| Compound | Space group | Case | experiment | Method | Remark | Result |
|---|---|---|---|---|---|---|
| EuPdZn | Pnma | - | - | PBE+U | - | largest spin moment on one atom 6.740 μB |
| Mn5FeSn2 | Amm2 | -2.4% biaxial strain in the (010) plane | - | PET-OMat-S (machine-learned potential) | - | energy relative to the unstrained cell 12.63 meV/atom; mean in-plane stress, positive in tension -5.904 GPa |
| WSe2 | - | sheet | - | HSE03 | - | computed smallest direct gap 2.011 eV |
| SnCd₂Se₃ | #139 | (100) in-plane biaxial strain of +1.2% | - | PET-OMAD-S (machine-learned potential) | - | energy relative to the unstrained cell 2.031 meV/atom; mean in-plane stress, positive in tension 1.148 GPa |
| Heusler MnFe2Al | Fm-3m | - | - | SevenNet-l3i5 (machine-learned potential) | not the ground state | bulk modulus 184 GPa |
| MgZn2O3 | Cmc21 | +1.5% biaxial strain in the (001) plane | - | GGA-PBE | - | mean electron mass 0.23 electron masses |
| K₂VNbO₆ | #6 | - | - | MACE-MPA-0 (machine-learned potential) | doubtful | volume 15.1 Å³ per atom |
| In₂PAs | #115 | at 1 GPa | - | GGA-PBE | - | lattice constant a 4.271 Å; lattice constant c 6.032 Å; density 5.064 g/cm³; mean distance to the nearest neighbour 2.600 Å; shortest distance from P to its first shell of neighbours 2.585 Å; longest distance from P to its first shell of neighbours 2.585 Å |
| SnGeSi₁₄ | #111 | (001) in-plane biaxial strain of -1.6% | - | GGA-PBE | - | volume 21.0 Å³ per atom |
| Ge₂SSe | #31 | - | Ge2SSe (alloy, Pnma): band gap = 1.38 eV (polarised absorption and photoreflectance) | GW (G0W0@PBE) | - | computed band gap 1.10 eV |
| WSSe | #164 | - | - | optB88-vdW | - | volume 19.9 Å³ per atom |
| SiMoO5 | Amm2 | - | - | PET-OMAD-S (machine-learned potential) | - | shear modulus (Hill average) 84.85 GPa; Young's modulus (Hill average) 225.5 GPa |